DFT results

We ran DFT-HSE06 on RbKPdH<sub>2</sub> [I4mm, #107] (remark: doubtful: it includes the strain energy of another functional's geometry) and found that its energy of formation is -0.3 eV per atom.
We ran DFT-HSE06 on TiWInC [P6<sub>3</sub>mc, #186] and found that its energy of formation is -0.4 eV per atom.
We ran DFT-PBEsol on Hf<sub>4</sub>ZnO<sub>2</sub>S [P-6m2, #187] and found that its volume is 15 Å³ per atom.
We ran DFT (LDA) on IrZnCuGa [F-43m, #216] and found that its energy of formation is -0.1 eV per atom.
We ran DFT-r2SCAN on Al<sub>2</sub>PSb [Cm, #8] (cell parameters taken from Ga<sub>2</sub>PSb) and found that its mean distance to the nearest neighbour is 2.437 Å and its mean distance from the Al site to its 4 nearest neighbours is 2.511 Å.
We ran LAK on Mg<sub>2</sub>BN<sub>2</sub>Br [C2/c, #15] (P = 4 GPa) and found that its theoretical band gap is 4.4 eV.
As measured, Cu2O (Pn-3m) has a volume of 12.97 Å³/atom (diffraction). When cuprite (Cu<sub>2</sub>O) is calculated with PET-MAD-S 1.6 (machine-learned potential), the volume is 13 Å³ per atom.
When KAgF6 [R-3m] is calculated with DFT (LDA) (remark: without LO-TO splitting), the top optical phonon is 641 cm⁻¹.